Simulation summary

According to r2SCAN meta-GGA, orthorhombic Sc$_3$GeSe$_2$ (Immm) ([100] axis strained uniaxially by -3%) has a density of states within about 0.2 eV of the Fermi level of 0.327 states/eV per atom, an energy relative to the unstrained cell of 7.515 meV/atom and a uniaxial stress, positive in tension of -3.881 GPa.
According to HSE06 hybrid DFT, cubic Ru$_2$AlSi (Fm$\bar{3}$m) ([110] axis strained uniaxially by -0.5%) has a density of states within about 0.2 eV of the Fermi level of 0.216 states/eV per atom, a mean Fermi velocity of 10.48 10⁵ m/s, an energy relative to the unstrained cell of 0.273 meV/atom and a uniaxial stress, positive in tension of -1.540 GPa.
At the vdW-DF2 level, rhombohedral ZnZr$_2$N (R3m) (in the MgZr$_2$N lattice) shows a density of states within about 0.2 eV of the Fermi level of 0.721 states/eV per atom and a mean Fermi velocity of 2.973 10⁵ m/s.
At the DFT-LDA level, hexagonal HfZrCS (P6$_3$mc) shows a density of states within about 0.2 eV of the Fermi level of 0.203 states/eV per atom.
According to WC, orthorhombic Si$_2$CGe (Fmm2) has a density of states within about 0.2 eV of the Fermi level of 0.064 states/eV per atom.
According to BLYP, hexagonal Ti$_4$AuC$_2$S (P$\bar{6}$m2) has a density of states within about 0.2 eV of the Fermi level of 0.638 states/eV per atom.
According to vdW-DF3-opt2, trigonal TiZrTaSe$_6$ (P3m1) has a density of states within about 0.2 eV of the Fermi level of 0.402 states/eV per atom.
At the DFT (PBEsol) level, tetragonal Ti$_3$Co$_2$Cu (P4/mmm) (biaxial ε$_∥$ = +3%, (001) plane) shows a density of states within about 0.2 eV of the Fermi level of 1.055 states/eV per atom, a largest spin moment on one atom of 0.000 μB, an energy relative to the unstrained cell of 10.36 meV/atom, a mean in-plane stress, positive in tension of 4.369 GPa and a spin polarisation near the Fermi level of 1.80 %.
At the HSEsol level, tetragonal LaHg$_3$Al (I4mm) (biaxial ε$_∥$ = -1%, (001) plane) shows a density of states within about 0.2 eV of the Fermi level of 0.339 states/eV per atom.
According to DFT (PBEsol), tetragonal Sc$_2$S (P4/nmm) has a density of states within about 0.2 eV of the Fermi level of 0.852 states/eV per atom, a Drude plasma energy (mean over directions) of 2.735 eV, a Drude plasma energy (in the basal plane) of 2.921 eV, a Drude plasma energy (along c) of 2.315 eV, a resistivity times mean free path, ρλ (mean over directions) of 20.59 10⁻¹⁶ Ω m² and a resistivity times mean free path, ρλ (in the basal plane) of 18.18 10⁻¹⁶ Ω m².
According to r2SCAN meta-GGA, face-centered cubic Pt (biaxial ε$_∥$ = +2.25%, (111) plane) has a density of states within about 0.2 eV of the Fermi level of 1.649 states/eV per atom, a mean Fermi velocity of 4.416 10⁵ m/s, a Drude plasma energy (mean over directions) of 8.897 eV, a Drude plasma energy (in the basal plane) of 8.511 eV, a Drude plasma energy (along c) of 9.621 eV and a resistivity times mean free path, ρλ (mean over directions) of 3.739 10⁻¹⁶ Ω m². Experiment gives unstrained Pt (Fm-3m) a plasma energy of 5.15 eV (Drude fit by eye to infrared optical constants) and a plasma energy of 6.6 eV (300 K, infrared Drude fit). Experiment gives unstrained Pt (fcc, Fm-3m) a plasma energy of 5.15 eV (optical).
According to optB88-vdW, TiCuZnIn (F-43m) (remark: doubtful: the average over energy may be far from the value at the Fermi level itself, and can even change the other way) has a density of states within about 0.2 eV of the Fermi level of 0.667 states/eV per atom.
According to DFT-LDA, trigonal Sn$_2$S$_2$SeTe (P3m1) has a density of states within about 0.2 eV of the Fermi level of 0.287 states/eV per atom.
According to r²SCAN+D3(BJ), orthorhombic Hf$_3$Ti$_2$In (Cmmm) (P = 3 GPa) has a density of states within about 0.2 eV of the Fermi level of 1.103 states/eV per atom.
According to r²SCAN+rVV10, Ti2Te (P63/mmc) has a density of states within about 0.2 eV of the Fermi level of 0.689 states/eV per atom.
According to r2SCAN meta-GGA, trigonal ordered PtS$_{1.5}$Te$_{0.5}$ (P3m1) has a density of states within about 0.2 eV of the Fermi level of 0.129 states/eV per atom.
At the mBEEF level, rhombohedral TaSi$_3$Ge$_4$ (R3m) shows a density of states within about 0.2 eV of the Fermi level of 0.531 states/eV per atom.
According to AM05, tetragonal Nb$_3$CrMo$_4$ (P4/mmm) (in the Nb$_3$TiMo$_4$ lattice) has a density of states within about 0.2 eV of the Fermi level of 0.592 states/eV per atom.
At the DFT (PBEsol) level, fluorite-type CoSi$_2$ (biaxial ε$_∥$ = -1%, (111) plane) shows a density of states within about 0.2 eV of the Fermi level of 0.340 states/eV per atom, a mean Fermi velocity of 7.466 10⁵ m/s, a Drude plasma energy (mean over directions) of 6.515 eV, a Drude plasma energy (in the basal plane) of 6.547 eV, a Drude plasma energy (along c) of 6.451 eV and a resistivity times mean free path, ρλ (mean over directions) of 9.164 10⁻¹⁶ Ω m². Experiment gives unstrained CoSi2 (Fm-3m) a plasma energy of 5.8 eV (optical).
At the SCAN level, orthorhombic La$_2$Ir$_2$Ag (Immm) shows a density of states within about 0.2 eV of the Fermi level of 0.615 states/eV per atom.
According to vdW-DF-cx, trigonal CoNiCuAl$_2$ (P3m1) ([0001]–[1$\bar{1}$00] shear strain: +1.5%) has a density of states within about 0.2 eV of the Fermi level of 0.572 states/eV per atom, an energy relative to the unstrained cell of 0.438 meV/atom and a shear stress of 0.710 GPa.
At the HSE06 hybrid DFT level, Nb4B2SnSe (P-6m2) shows a density of states within about 0.2 eV of the Fermi level of 0.310 states/eV per atom, a shear modulus (Hill average) of 107.8 GPa, a Young's modulus (Hill average) of 267.9 GPa, an elastic constant C11 of 287.9 GPa, an elastic constant C12 of 98.86 GPa and an elastic constant C13 of 125.2 GPa.
According to HSE06 hybrid DFT, cubic AuInSn (F$\bar{4}$3m) has a density of states within about 0.2 eV of the Fermi level of 0.271 states/eV per atom and a mean Fermi velocity of 13.16 10⁵ m/s.
At the rVV10 level, 1T-TiSe$_2$ shows a density of states within about 0.2 eV of the Fermi level of 0.337 states/eV per atom and a mean Fermi velocity of 3.320 10⁵ m/s.